With PBEsol, we obtain for Mg2Cd3HgSe6 [P3m1] a volume per atom of 28 Å3/atom. With HSE06, we obtain for Mg3Cd2Se5 [R-3m] a volume per atom of 21 Å3/atom. When unstrained SrSiO3 (C2/c) is measured, the volume is 14.87 Å³/atom (293 K, diffraction). With PET-MAD-S 1.6 (machine-learned potential), we obtain for strontium metasilicate (SrSiO3) [Pm-3m] (uniaxially strained by -2.4% along [110]) a volume per atom of 10 Å3/atom. Calculations on Be3MgS2Se2 [R3m] with PBEsol yield a volume per atom of 17 Å3/atom. Measurements on unstrained Ge (Fd-3m) find a volume of 22.63 Å³/atom (diffraction). Calculations on lonsdaleite germanium ((0001) plane strained biaxially by +0.8%) with Tersoff (force field) yield a volume per atom of 23 Å3/atom. With rMS-RPBEl, we obtain for AuGaSe2 [C2/m] a volume per atom of 24 Å3/atom. In the lab, unstrained SiO2 (P3121) shows a volume of 12.56 Å³/atom (diffraction). With PBEsol, we obtain for beta-cristobalite silicon dioxide [I-42d] ((110) plane strained biaxially by +3%) a volume per atom of 16 Å3/atom. With GFN1-xTB (tight binding), we obtain for Ge3Sn [R3m] a volume per atom of 26 Å3/atom.